Simulation summary

* Tm-Ir-Hg-Cd compound Tm$_{4}$IrHg$_{2}$Cd (P4/mmm): r2SCAN atomic volume 22.6 Å³/atom
* sodium thallium gallium fluoride NaTl$_{2}$GaF$_{6}$ (Fm$\bar{3}$m): r2SCAN atomic volume 14.8 Å³/atom
* nickel beryllium silicide Ni$_{2}$BeSi (P4/mmm): r2SCAN atomic volume 9.8 Å³/atom
* calcium scandium sulfide CaScS$_{2}$ (R$\bar{3}$m): r2SCAN atomic volume 20.0 Å³/atom
* tricesium phosphate (Imm2): r2SCAN atomic volume 22.4 Å³/atom
* trizinc tellurate (R3): HSE06 atomic volume 10.8 Å³/atom; vs observed: Zn3TeO6 (C2/c): volume 11.32 Å³/atom (293 K, diffraction)
* half-Heusler HfPdSn (F-43m): r2SCAN atomic volume 21.1 Å³/atom; vs observed: volume 20.83 Å³/atom (diffraction)
* K$_{2}$SeTe$_{2}$Ti (Cmc2$_{1}$): r2SCAN+rVV10 atomic volume 35.2 Å³/atom
* Ag2PbSnTe3 (Pnma): r2SCAN+rVV10 atomic volume 30.6 Å³/atom
* lithium phosphinate (C2/m): r2SCAN+D4 atomic volume 12.3 Å³/atom; vs observed: volume 12.86 Å³/atom (293 K, diffraction)
* GePS (C2): r2SCAN+rVV10 atomic volume 23.2 Å³/atom
* sodium zinc nickel oxide NaZnNi$_{2}$O$_{4}$ (C2/m): r2SCAN atomic volume 9.5 Å³/atom
* Sc-Co-Ga compound ScCoGa$_{5}$ (P4/mmm): r2SCAN atomic volume 15.8 Å³/atom
* N$_{2}$OSr$_{4}$ (R$\bar{3}$m): r2SCAN+rVV10 atomic volume 22.2 Å³/atom
* lanthanum actinium platinum silicide LaAcPt$_{2}$Si$_{2}$ (P$\bar{6}$m2): PBEsol atomic volume 22.5 Å³/atom
* copper ditelluride (Pa$\bar{3}$): r2SCAN atomic volume 24.4 Å³/atom